Simulation summary

C15 ZrMo2 (Fd-3m); HSE06 hybrid DFT; average volume per atom: 18.0 Å³ per atom [measured: volume 18.36 Å³/atom (diffraction)]
Eu3S4 (I-43d, no. 220); r2SCAN+D4; theoretical electronic band gap: 0.00 eV [measured: optical gap 1.7 eV (Th3P4 type, optical absorption edge)]
GdVO4 (I41/amd); r2SCAN0; elastic stiffness c33: 335 GPa; elastic stiffness c44: 49.4 GPa; elastic stiffness c66: 14.9 GPa
Ca3Cr2Si3O12 (Ia-3d, no. 230); SCAN; average volume per atom: 10.7 Å³ per atom [measured: volume 10.79 Å³/atom (diffraction)]
Mn3O4 (I4_1/amd, no. 141); SCAN; cell length a: 5.739 Å; c lattice constant: 9.396 Å [measured: a = 5.763, c = 9.471 Å (tetragonally distorted spinel, ceramic, X-ray diffraction)]
FeV2O4 (Fd-3m); r2SCAN meta-GGA; polycrystalline shear modulus G: 67.5 GPa; aggregate Young's modulus: 182 GPa; Poisson coefficient ν in the isotropic approximation: 0.350; elastic stiffness c11: 286 GPa; elastic stiffness c12: 161 GPa; elastic stiffness c13: 161 GPa
Cr2GeC MAX phase; revPBE (remark: in its own antiferromagnetic order); net magnetic moment μ: 0.00 μB/atom
Ca4LaO(BO3)3 (Cm, no. 8); r2SCAN meta-GGA; theoretical electronic band gap: 4.96 eV
MnAl2O4 spinel (Fd-3m); vdW-DF3-opt2; theoretical minimum direct band gap: 2.40 eV
CuAl2O4 (Fd-3m, no. 227); PET-OMat (a learned potential that was trained on PBE), at its own relaxed structure and not DFT's; average volume per atom: 9.7 Å³ per atom [measured: volume 9.40 Å³/atom (diffraction)]
spinel CuRh2S4 (Fd-3m); rev-vdW-DF2; net magnetic moment μ: 0.00 μB/atom
NaNO2 (Imm2); vdW-DF-cx; E_f: -0.96 eV atom⁻¹ [measured: formation enthalpy -85.9 kcal/mol (298 K)]
AgBiP2Se6 (R-3, no. 148); revTPSS; E_f: -0.18 eV atom⁻¹
zinc-blende CuCl; vdW-DF-cx (remark: without LO-TO splitting); highest Γ-point phonon frequency: 162 cm-1 [measured: highest zone-centre phonon 166 cm⁻¹ (4.2 K, inelastic neutron scattering)]
B20 MnSi; SCAN; Mn spin moment: 2.16 μB [measured: ordered moment 0.4 μB (B20, for Mn, approximate, low-temperature helical phase)]
ZnS2 (Pa-3), on the r2SCAN structure; B3LYP; theoretical minimum direct band gap: 3.32 eV
YAlO3 (Pnma, no. 62); vdW-DF3-opt2; E_f: -3.59 eV atom⁻¹ [measured: formation enthalpy -1813.4 kJ/mol (perovskite, 298 K)]
bismuthinite (Bi2S3); HSE06+D3; average volume per atom: 23.6 Å³ per atom [measured: volume 25.36 Å³/atom (diffraction)]
orpiment (As2S3), on the r2SCAN+rVV10 structure; QSGW with the vertex; theoretical minimum direct band gap: 3.36 eV [measured: As2S3 (phase not stated): smallest direct gap 2.8 eV (single crystal, absorption)]
K2Mn(SO4)2·2H2O (P-1, no. 2); r2SCAN0; theoretical minimum direct band gap: 7.34 eV
dhcp La (P6_3/mmc, no. 194); vdW-DF-cx; polycrystalline shear modulus G: 18.5 GPa; aggregate Young's modulus: 45.5 GPa; Poisson coefficient ν in the isotropic approximation: 0.227; elastic stiffness c11: 54.9 GPa; elastic stiffness c12: 19.5 GPa; elastic stiffness c13: 9.6 GPa [measured: shear modulus 15 GPa (298 K), Young's modulus 39.2 GPa (α), Poisson's ratio 0.288 (A3 (hexagonal))]
body-centered cubic Ag3PO4; revPBE; cell length a: 6.195 Å [measured: a = 6.01 Å (H2_1, diffraction)]
BaFeF4 (Cmc2_1, no. 36); PBE0; E_f: -3.34 eV atom⁻¹
orthorhombic Sb2Se3 (Pnma, no. 62); DFT-LDA; electronic dielectric constant: 23.7 [measured: electronic permittivity 13.7 (along a, 300 K, infrared reflectance)]